DFT results

1. ilmenite-type manganese metastannate, at a pressure of 9 GPa: PBEsol+U total magnetic moment per atom 0.00 Bohr magnetons per atom
2. Hf2VN3 [I4/mmm], in the Hf2ZrN3 lattice: PBE total magnetic moment per atom 0.32 Bohr magnetons per atom
3. MnRh6Co [P-6m2], [1-100] axis strained uniaxially by -3.6%: PBEsol total magnetic moment per atom 0.05 Bohr magnetons per atom
4. cadmium chromium selenide spinel, [111] axis strained uniaxially by -2%: WC total magnetic moment per atom 0.86 Bohr magnetons per atom; vs experimental value: unstrained CdCr2Se4 (Fd-3m): saturation moment per atom = 0.8443 μB (single crystal, 4.5 K, dc saturation magnetization at 60 kOe)
5. CaFe2O4 [P-1]: PBE (remark: not the ground state) total magnetic moment per atom 0.02 Bohr magnetons per atom
6. FeCo3 [P4/mmm], biaxially strained by -1% in the (100) plane: PBE total magnetic moment per atom 1.88 Bohr magnetons per atom
7. Mn4Co4CN [P4/mmm], at a pressure of 1.5 GPa: HSE03 total magnetic moment per atom 2.07 Bohr magnetons per atom
8. magnesium orthovanadate [Cmce]: PBE+U total magnetic moment per atom 0.00 Bohr magnetons per atom